Simulation summary

When Sn2AsS in #166 (ε_[11-20] = -3.6%, uniaxial) is calculated with HISS, the mean atomic volume is 23 A^3/atom.
We ran EAM (force field) on Ti2Pt3 in #12 and found that its mean atomic volume is 16 A^3/atom.
We ran LDA on SrHg in #221 and found that its mean atomic volume is 29 A^3/atom. Experimentally, SrHg (Pm-3m) has a volume of 30.16 Å³/atom (diffraction).
We ran PET-OMAD-S (machine-learned potential) on YSc2Ga2N5 in #166 and found that its mean atomic volume is 11 A^3/atom.
When GaAl2BP4 in #38 is calculated with GFN1-xTB (tight binding), the mean atomic volume is 19 A^3/atom.
We ran optB88-vdW on ordered CdBr1.5Cl1.5 in #5 (at 1.5 GPa) and found that its mean atomic volume is 28 A^3/atom.
We ran EAM (force field) on MoPt2Au2 in #164 (ε_[1-100] = -1%, uniaxial) and found that its mean atomic volume is 16 A^3/atom.
When MgYZn4 in #71 is calculated with r2SCAN+SOC, the mean atomic volume is 19 A^3/atom.
When L12 TiRh3 is calculated with HSE06, the mean atomic volume is 14 A^3/atom. As measured, it has a volume of 13.96 Å³/atom (diffraction).
When GaAlS3 in #9 (ε_[001] = +1%, uniaxial) is calculated with r²SCAN, the mean atomic volume is 22 A^3/atom.
We ran LDA on AlBN2 in #115 (at 2.5 GPa) and found that its mean atomic volume is 8 A^3/atom.
We ran r²SCAN on Ge5Sn in Imm2 and found that its mean atomic volume is 25 A^3/atom.